Computed values

When Y4PtAg3 in Im-3m is calculated with PBEsol, the atomic volume is 22.2 Å³/atom.
When NaSnI3 in No. 8 is calculated with r2SCAN+rVV10, the atomic volume is 38.3 Å³/atom.
When Na3AlF6 in No. 148 is calculated with r2SCAN, the atomic volume is 11.8 Å³/atom. In the lab, Na3AlF6 (P21/c) shows a volume of 11.74 Å³/atom (diffraction).
We ran rev-vdW-DF2 on PbICl in No. 63 and found that its atomic volume is 34.1 Å³/atom.
When AgNO2 in No. 44 is calculated with r2SCAN, the atomic volume is 13.4 Å³/atom. In the lab, it shows a volume of 14.10 Å³/atom (diffraction).
When Be2BP5O16 in P2 is calculated with r2SCAN+rVV10, the atomic volume is 11.4 Å³/atom.
When Zr2HS3Br3 in Cm is calculated with r2SCAN+rVV10, the atomic volume is 25.1 Å³/atom.
We ran r2SCAN+rVV10 on BaMg4Si2 in Cmmm and found that its atomic volume is 23.5 Å³/atom.
When ScZr2Ga2 in No. 127 is calculated with PBEsol, the atomic volume is 19.4 Å³/atom.
We ran r2SCAN+rVV10 on LiAlF4 in No. 14 and found that its atomic volume is 9.5 Å³/atom.
When Rb2NaYI6 in No. 225 is calculated with r2SCAN+rVV10, the atomic volume is 43.9 Å³/atom.
We ran rev-vdW-DF2 on Ag2SeO3 in No. 143 and found that its atomic volume is 15.5 Å³/atom. In the lab, Ag2SeO3 (P21/c) shows a volume of 14.53 Å³/atom (diffraction).
When orthorhombic MoB is calculated with r2SCAN, the atomic volume is 10.3 Å³/atom. Measurements on MoB (I41/amd) find a volume of 10.23 Å³/atom (diffraction).
We ran r2SCAN on Li3RhB2C2 in No. 166 and found that its atomic volume is 9.0 Å³/atom.
We ran r2SCAN on K2SrCu in No. 63 and found that its atomic volume is 50.9 Å³/atom.
When LiLu2CuSe4 in P21/m is calculated with r2SCAN+D4, the atomic volume is 22.7 Å³/atom.
When K2MoSe4 in No. 62 is calculated with r2SCAN+rVV10, the atomic volume is 30.4 Å³/atom.
When CaGaN in No. 129 is calculated with optB86b-vdW, the atomic volume is 15.8 Å³/atom. Experimentally, it has a volume of 16.05 Å³/atom (diffraction).
We ran r2SCAN on Na2Al2O(BO3)2 in No. 163 and found that its atomic volume is 11.8 Å³/atom. Measurements on it find a volume of 11.78 Å³/atom (diffraction).
We ran PBEsol on Pd2CdIn2 in No. 164 and found that its atomic volume is 19.4 Å³/atom.
When Pb2HgBr6 in No. 148 is calculated with optB86b-vdW, the atomic volume is 33.1 Å³/atom.
When InGaS3 in No. 160 is calculated with r2SCAN+rVV10, the atomic volume is 22.0 Å³/atom.
We ran r2SCAN+rVV10 on LiMgGaAs2 in Fdd2 and found that its atomic volume is 20.9 Å³/atom.
When Bi2HgO4 in No. 12 is calculated with r2SCAN+rVV10, the atomic volume is 16.9 Å³/atom.